{"formula": "Cs2N2F", "sg": "C2/m", "xc": "AM05", "average volume per atom [Å3/atom]": 24.8}
{"formula": "BiGaSO6", "sg": "P312", "xc": "DFT (PBEsol)", "harmonic average of the effective mass of holes over crystal directions [m_0]": 0.629, "polycrystalline shear modulus in the Voigt-Reuss-Hill approximation [GPa]": 71.79, "polycrystalline Young's modulus (Hill) [GPa]": 188.1, "C11 [GPa]": 304.8, "C12 [GPa]": 151.1, "C13 [GPa]": 97.24}
{"formula": "hafnium titanium chromium nitride (Hf2Ti2Cr3N7)", "sg": "R3m, #160", "case": "at 3 GPa", "xc": "DFT (PBEsol)", "density of states within about 0.4 eV of the Fermi energy [states/eV per atom]": 0.330, "spin polarization ratio near the Fermi energy [%]": -20.38, "maximum spin magnetic moment on a single atom [Bohr magnetons]": 2.147}
{"formula": "cubic perovskite potassium metaniobate", "xc": "DFT (PBEsol)", "remark": "doubtful: two programs disagree under PBEsol", "extinction coefficient κ (λ = 193 nm)": 0.531}
{"formula": "lead zinc selenide (Pb3ZnSe4)", "sg": "R-3m, #166", "xc": "GFN1-xTB (tight binding)", "C44 [GPa]": 21.16, "ν (Hill average)": 0.387, "longitudinal wave velocity of the polycrystalline aggregate [km s⁻¹]": 3.469, "speed of sound (shear waves, polycrystal) [km s⁻¹]": 1.488, "ΘD (elastic) [K]": 171.4}
{"formula": "Ta2Ir2Al intermetallic", "sg": "P4/mbm, #127", "xc": "MACE-MPA-0 (machine-learned potential)", "average volume per atom [Å3/atom]": 17.0}
{"formula": "barium calcium titanium oxide (Ba2Ca4TiO8)", "sg": "I4/mmm, #139", "xc": "DFT (r2SCAN)", "remark": "doubtful", "harmonic average of the effective mass of holes over crystal directions [m_0]": 0.844}
{"formula": "BaMg2LaFe", "sg": "P4/mmm", "xc": "DFT (r2SCAN)", "density of states within about 0.2 eV of the Fermi energy [states/eV per atom]": 0.843}
{"formula": "BaSn intermetallic", "sg": "P63/mmc, #194", "xc": "hybrid DFT (HSE06)", "remark": "doubtful: it includes the strain energy of another functional's geometry", "ΔHf [eV atom⁻¹]": -0.52}
{"formula": "barium nickel silver silicide (Ba2NiAg3Si2)", "sg": "P3m1, #156", "case": "at 2 GPa", "xc": "HSEsol+SOC", "average volume per atom [Å3/atom]": 22.5}
{"formula": "B6P5As", "sg": "Cm, #8", "case": "+3.38% shear strain between [001] and [010]", "xc": "evGW@r²SCAN", "theoretical lowest direct band-gap energy E_dir [eV]": 2.197}
{"formula": "LaRh2Ga2", "sg": "P4/nmm", "xc": "DFT (PBEsol)", "density of states within about 0.2 eV of the Fermi energy [states/eV per atom]": 0.517, "polycrystalline shear modulus in the Voigt-Reuss-Hill approximation [GPa]": 32.22, "polycrystalline Young's modulus (Hill) [GPa]": 89.24, "C11 [GPa]": 177.6, "C12 [GPa]": 93.95, "C13 [GPa]": 110.3}
{"formula": "FePb intermetallic", "sg": "P6/mmm, #191", "case": "spins parallel", "xc": "DFT (PBEsol)", "density of states within about 0.2 eV of the Fermi energy [states/eV per atom]": 0.785, "spin polarization ratio near the Fermi energy [%]": -22.60, "maximum spin magnetic moment on a single atom [Bohr magnetons]": 2.267}
{"formula": "cadmium tungsten vanadium nitride (Cd2WVN4)", "sg": "P-6m2, #187", "xc": "MS-B86bl", "average volume per atom [Å3/atom]": 11.3}
{"formula": "ordered Cs2AuAs0.5Sb0.5", "sg": "Amm2, #38", "xc": "hybrid DFT (HSE06)", "theoretical electronic band gap [eV]": 1.60}
{"formula": "C12H28NiP2Se4", "sg": "P21/c, #14", "xc": "hybrid DFT (HSE06)", "remark": "doubtful", "harmonic average of the effective mass of holes over crystal directions [m_0]": 4.790}
{"formula": "zirconium cobalt nickel antimonide (Zr2CoNiSb2)", "sg": "P-4m2, #115", "case": "on the lattice of Zr2CoNiBi2", "xc": "DFT (PBEsol)", "density of states within about 0.2 eV of the Fermi energy [states/eV per atom]": 0.478, "polycrystalline shear modulus in the Voigt-Reuss-Hill approximation [GPa]": 63.47, "polycrystalline Young's modulus (Hill) [GPa]": 159.2, "C11 [GPa]": 188.5, "C12 [GPa]": 78.93, "C13 [GPa]": 56.73}
{"formula": "C7H10N2O2", "sg": "P-1, #2", "case": "at 6 GPa", "xc": "r²SCAN+D3(BJ)", "remark": "doubtful: two programs disagree under rVV10", "a-axis lattice constant [angstrom]": 5.725}
{"formula": "lead mercury oxide (Pb4HgO5)", "sg": "I4/m, #87", "xc": "DFT-LDA", "remark": "doubtful: it includes the strain energy of another functional's geometry", "ΔHf [eV atom⁻¹]": -1.11}
{"formula": "Sc2Ru4GaZn intermetallic", "sg": "P4/mmm, #123", "xc": "PBEsol+DMFT", "maximum dynamically screened moment of a d shell in the paramagnetic state [Bohr magnetons]": 0.191, "largest equal-time local magnetic moment of any d shell [Bohr magnetons]": 1.464, "m*/m_band": 1.211}
{"formula": "LaMnIn5 intermetallic", "sg": "P4/mmm, #123", "case": "-1% biaxial strain in the (100) plane", "xc": "DFT (PBEsol)", "total magnetic moment per atom [μB per atom]": 0.37}
{"formula": "C6Cl4S4", "sg": "P21/c, #14", "xc": "rVV10", "CBM effective mass [m_0]": 1.51}
{"formula": "U2Ru2Ga", "sg": "P4/mbm", "xc": "DFT (PBEsol)", "density of states within about 0.2 eV of the Fermi energy [states/eV per atom]": 1.607, "polycrystalline shear modulus in the Voigt-Reuss-Hill approximation [GPa]": 42.50, "polycrystalline Young's modulus (Hill) [GPa]": 117.9, "C11 [GPa]": 209.4, "C12 [GPa]": 146.4, "C13 [GPa]": 154.2}
{"formula": "CaPt2GeSi", "sg": "P4/nmm, #129", "xc": "MS1", "average volume per atom [Å3/atom]": 17.9}
{"formula": "hafnium niobium indium carbide (HfNbInC)", "sg": "P-3m1, #164", "xc": "hybrid DFT (HSE06)", "theoretical electronic band gap [eV]": 0.00}
{"formula": "magnesium tin selenide (Mg4SnSe5)", "sg": "R-3m, #166", "case": "+3.38% shear strain between [0001] and [11-20]", "xc": "hybrid DFT (HSE06)", "theoretical lowest direct band-gap energy E_dir [eV]": 1.989, "harmonic average of the effective mass of holes over crystal directions [m_0]": 0.580}
{"formula": "orthorhombic Bi2Se3", "sg": "Pnma", "case": "+1.5% biaxial strain in the (001) plane", "xc": "MACE-MPA-0 (machine-learned potential)", "average volume per atom [Å3/atom]": 30.6, "experiment": "unstrained Bi2Se3 (Pnma): volume 28.11 Å³/atom (diffraction)"}
{"formula": "Au3Pd intermetallic", "sg": "I4/mmm, #139", "case": "on the lattice of Au3Cu", "xc": "hybrid DFT (HSE06)", "C33 [GPa]": 214.0, "C44 [GPa]": 54.71, "ν (Hill average)": 0.405, "longitudinal wave velocity of the polycrystalline aggregate [km s⁻¹]": 3.625, "speed of sound (shear waves, polycrystal) [km s⁻¹]": 1.447, "ΘD (elastic) [K]": 192.4}
{"formula": "NiAl4 intermetallic", "sg": "P3121, #152", "xc": "DFT (r2SCAN)", "average volume per atom [Å3/atom]": 15.6}
{"formula": "PdSe2", "sg": "P21/c", "case": "-3% biaxial strain in the (010) plane, other dimensions held", "xc": "rVV10", "mean nearest-neighbour distance [angstrom]": 2.460, "distance from palladium to the closest atom in its first coordination shell [angstrom]": 2.484, "distance from palladium to the furthest atom in its first coordination sphere [angstrom]": 2.516}
{"formula": "calcium rhenium oxide (Ca3Re2O7)", "sg": "I4/mmm, #139", "xc": "DFT-LDA", "density of states within about 0.4 eV of the Fermi energy [states/eV per atom]": 0.382}
{"formula": "cobalt platinum nickel silicide (CoPtNi6Si8)", "sg": "Pm, #6", "xc": "AM05", "density of states within about 0.4 eV of the Fermi energy [states/eV per atom]": 0.275}